DFT results

Compound  Symmetry  Case  Functional  Result  lab value
monoclinic In₂Ga₄AlAsSb₆  Cm  -  PET-MAD-S 1.6 (machine-learned potential)  isotropic aggregate V_P 3.979 km s⁻¹; transverse sound velocity v_t of the polycrystalline aggregate 2.257 km s⁻¹; Debye temperature from elastic wave velocities 241.5 K  -
monoclinic GaIn₃As₄ (gallium indium arsenide)  P2/m  at 6 GPa  LDA  theoretical energy gap 0.0 eV  In0.75Ga0.25As (alloy, F-43m) at ambient pressure: band gap = 0.57 eV (12 K, band-to-band photoluminescence peak)
rhombohedral Ga₅AlP₂As₄  R3  -  PBEsol  volume 22 Å³ per atom  -
tetragonal Mo₂Ge (molybdenum germanide)  I4/mcm  -  r²SCAN  lattice constant a 6.028 Å; c-axis lattice parameter 5.053 Å; calculated density 9.570 g/cm^3; mean nearest-neighbour distance 2.533 Å; Ge–neighbour distance averaged over the 10 closest atoms 2.604 Å  -